Task: estimate the sX-LDA result for Ag<sub>2</sub>HPS<sub>4</sub> (P1).
Answer: calculated bandgap energy 2.62 eV

Q: What does v2-sregTM give for Ga<sub>3</sub>YN<sub>4</sub> (I-42m)?
A: The calculated bandgap energy is 1.79 eV.

Q: What does DFT-LDA give for Cs2RbTlPd2S4 (Cm) (+3.38% shear strain between [001] and [010])?
A: The calculated bandgap energy is 1.01 eV.

Task: estimate the HSE06 hybrid DFT result for Cd<sub>3</sub>Sn<sub>2</sub>S<sub>2</sub>Te<sub>3</sub> (C2/m) (using the Sn<sub>2</sub>Ge<sub>3</sub>S<sub>2</sub>Te<sub>3</sub> cell parameters).
Answer: calculated bandgap energy 0.00 eV

Task: estimate the HSEsol result for Al<sub>2</sub>Y<sub>6</sub>C (Fm-3m) (using the Y<sub>6</sub>Al<sub>2</sub>O cell parameters).
Answer: calculated bandgap energy 0.00 eV

Task: estimate the GW (G₀W₀@r2SCAN) result for scheelite-type yttrium orthovanadate (I4<sub>1</sub>/a).
Answer: calculated bandgap energy 4.74 eV
When YVO4 (I41/amd) is measured, the band gap is 3.5 eV.

Task: estimate the RS-DDH result for Al<sub>2</sub>Sc<sub>2</sub>InYN<sub>6</sub> (Cm).
Answer: calculated bandgap energy 2.13 eV

Q: What does HSE06 hybrid DFT give for calcium zinc oxysulfide (P6<sub>3</sub>mc) (+0.75% [11-20] uniaxial strain)?
A: The calculated bandgap energy is 4.04 eV.
In the lab, CaZnOS (P63mc) shows an optical gap of 4.5 eV (the peak of the host exciton's band, not its onset, at 10 K, by luminescence excitation spectroscopy, on a powder).

Q: What does DFT-LDA give for Bi<sub>4</sub>S<sub>3</sub>O<sub>4</sub> (Amm2)?
A: The calculated bandgap energy is 1.11 eV.

Task: estimate the HSE06 hybrid DFT result for BeLiP (P6<sub>3</sub>/mmc).
Answer: calculated bandgap energy 0.00 eV

Q: What does r2SCAN meta-GGA give for Mn<sub>2</sub>GeSe<sub>4</sub> (I-42m) (remark: doubtful: it relaxed to a cell whose proportions differ from the given one's by over 8%)?
A: The calculated bandgap energy is 1.64 eV.

Q: What does DFT (PBEsol) give for WZr<sub>3</sub>Si<sub>2</sub> (Fmm2)?
A: The calculated bandgap energy is 0.00 eV.

Q: What does HSE06 hybrid DFT give for HgRhNiIn (F-43m) (on the lattice of MgRhNiIn)?
A: The calculated bandgap energy is 0.00 eV.

Task: estimate the PBEsol+DMFT result for epsilon-FeSi (P213) (+1% biaxial strain in the (001) plane).
Answer: calculated bandgap energy 0.00 eV
As measured, unstrained FeSi (cubic, P213) has a band gap of 0.06 eV (approximate, below 100 K; gap closes at higher temperature).

Q: What does r2SCAN-L give for Sn<sub>3</sub>SiGe<sub>4</sub> (Amm2) ((100) plane strained biaxially by +0.5%)?
A: The calculated bandgap energy is 0.00 eV.

Q: What does DFT-LDA give for Mo5Sn (P2/m)?
A: The calculated bandgap energy is 0.00 eV.